formula	symmetry	system	functional	remark	result	lab value
rhombohedral ZnSnF6	R-3, no. 148	-	hybrid DFT (HSE06)	-	theoretical minimum vertical gap between the valence and conduction bands 6.36 eV	-
rhombohedral Rb2DyCuSe3	R-3m, no. 166	-	DFT (PBEsol)	4f moments left out	total magnetic moment per atom 0.00 μ_B/atom	-
rhombohedral MgCO3	R32, no. 155	-	hybrid DFT (HSE06)	-	average volume per atom 9.7 Å³/atom	MgCO3 (R-3c): volume = 9.31 Å³/atom (diffraction)
tetragonal LiTaOF4	P4/n, no. 85	-	r2SCAN+rVV10	-	E_form -3.40 eV/atom	-
tetragonal BaPb2BrF5	P4/nmm, no. 129	-	DFT (r2SCAN)	-	G 16 GPa; Young's modulus E 43 GPa	-
orthorhombic ZrTaN3	Pnma, no. 62	-	DFT (r2SCAN)	-	theoretical energy band gap 0.00 eV	-
monoclinic Ca2CdWO6	P21/c, no. 14	-	hybrid DFT (HSE06)	-	theoretical minimum vertical gap between the valence and conduction bands 4.50 eV	-
perovskite LaPdO3	-	-	DFT (r2SCAN)	-	E_form -2.15 eV/atom	-
tetragonal Ca3La2N3	I4/mmm, no. 139	-	hybrid DFT (HSE06)	-	theoretical energy band gap 0.00 eV	-
zinc-blende CoO	F-43m, no. 216	transition: Néel	r2SCAN+U linear response, Monte Carlo	-	linear-response Néel temperature TN 54 K	CoO (Fm-3m): Néel temperature = 291 K (bulk)
cubic UB3C3	Pm-3n, no. 223	-	DFT (r2SCAN)	-	max. atomic moment 2.44 Bohr magnetons; μ0M 0.61 T; spin polarization ratio at the Fermi energy (absolute value) 100 %; energetic preference for ferromagnetism over the lowest-lying alternative ordering 16 meV per magnetic atom	-
monoclinic NaLi2BeAlS4	P21, no. 4	-	DFT (r2SCAN)	-	ε∞ (r2SCAN) 3.61	-
hexagonal Sr3GaN3	P63/m, no. 176	-	r2SCAN+rVV10	-	theoretical energy band gap 0.85 eV	-
triclinic CrAs2O7	P1, no. 1	element: Na	the filling of voids (a learned potential's choice of filling)	-	inserted Na per f.u. 1	-
FeSbTe	P21/c	no spin	DFT (r2SCAN)	-	average volume per atom 20.4 Å³/atom	-
Cs2Cu2ZrTe4	P42/mcm	-	DFT (PBE)	-	total magnetic moment per atom 0.00 μ_B/atom	-
tetragonal Hf3NbTe2	P4mm, no. 99	-	r2SCAN+D4	-	mass per unit volume 10.15 g/cm^3; formation energy with respect to competing phases 46 meV atom⁻¹; Fermi-level density of states 1.03 per eV per atom	-
CsAgH2	Fd-3m	-	DFT (r2SCAN)	-	E_form -0.13 eV/atom	-
orthorhombic NaBaCdAs2	Pmmm, no. 47	-	hybrid DFT (HSE06)	-	total magnetic moment per atom 0.00 μ_B/atom	-
orthorhombic KFeSb2	Pmma, no. 51	-	r2SCAN+rVV10	-	mass per unit volume 4.83 g/cm^3; formation energy with respect to competing phases 110 meV atom⁻¹; cohesive energy (E_coh) 3.04 eV/atom; Fermi-level density of states 0.30 per eV per atom	-
rhombohedral Mn4Ni4PtSn	R-3m, no. 166	-	DFT (r2SCAN)	-	max. atomic moment 3.83 Bohr magnetons; μ0M 0.00 T; spin polarization ratio at the Fermi energy (absolute value) 0.0 %; energetic preference for ferromagnetism over the lowest-lying alternative ordering -7 meV per magnetic atom	-
Ni2ZrAl	Fm-3m	-	isotropic Eliashberg theory in PBEsol	-	superconducting transition temperature from isotropic Eliashberg theory 5.3 K	-
tetragonal LaMnSi	P4/nmm, no. 129	-	DFT (PBE)	-	max. atomic moment 1.89 Bohr magnetons; μ0M 0.35 T; spin polarization ratio at the Fermi energy (absolute value) 68 %; energetic preference for ferromagnetism over the lowest-lying alternative ordering 7 meV per magnetic atom	ordered moment = 3.27 μB (powder, for Mn, 1.4 K, neutron diffraction), saturation moment per atom = 0.08 μB (PbFCl type)
Li2BaEuSb2	P-3m1	-	r2SCAN+rVV10	-	mass per unit volume 5.29 g/cm^3; formation energy with respect to competing phases 5 meV atom⁻¹; cohesive energy (E_coh) 3.37 eV/atom; Fermi-level density of states 0.10 per eV per atom	-
Sr2CuSi2O7	P-421m	-	DFT (r2SCAN)	-	total magnetic moment per atom 0.00 μ_B/atom	-
orthorhombic Hf3N4	Pnma, no. 62	-	DFT (r2SCAN)	-	average volume per atom 12.1 Å³/atom	Hf3N4 (I-43d): volume = 10.75 Å³/atom (diffraction)
hexagonal BaAgSb	P63/mmc, no. 194	-	HSEsol	-	average volume per atom 30.6 Å³/atom	volume = 30.99 Å³/atom (diffraction)
scheelite-type LiScF4	-	-	DFT (r2SCAN)	-	total magnetic moment per atom 0.00 μ_B/atom	-
monoclinic CsHg2Se3	C2, no. 5	-	r2SCAN+rVV10	-	total magnetic moment per atom 0.00 μ_B/atom	-
rhombohedral LiNi2Be8B	R3m, no. 160	-	DFT (r2SCAN)	-	theoretical energy band gap 0.00 eV	-
CaIr3B2	P6/mmm	-	DFT (PBE)	-	mass per unit volume 13.11 g/cm^3; cohesive energy (E_coh) 6.64 eV/atom; Fermi-level density of states 0.17 per eV per atom	-
monoclinic K3Na2Co2F12	Cm, no. 8	-	r2SCAN+U	-	theoretical minimum vertical gap between the valence and conduction bands 1.19 eV	-